DFT results

compound	symmetry	case	theory	result	experimental value
hexagonal Mg₃BN₃	-	Fᵢ	r2SCAN	volume that one added F atom takes up 6.9 Å³; change of the cell's net moment with one F atom added 0.97 μB	-
A15 Ta₃Au	-	(111)-oriented surface	r2SCAN	surface energy 2.41 J/m2	-
Ge2 K2 O7 Pb2	P-3, no. 147	-	G₀W₀@r2SCAN (with r2SCAN's spin-orbit coupling added)	calculated least direct gap by G0W0 with spin-orbit coupling 5.20 eV; calculated excess of the least direct gap over the band gap by G0W0 with spin-orbit coupling 0.26 eV	-
scheelite ZrGeO₄	-	-	HSEsol	volume 10.2 Å³/atom	volume = 10.41 Å³/atom (diffraction)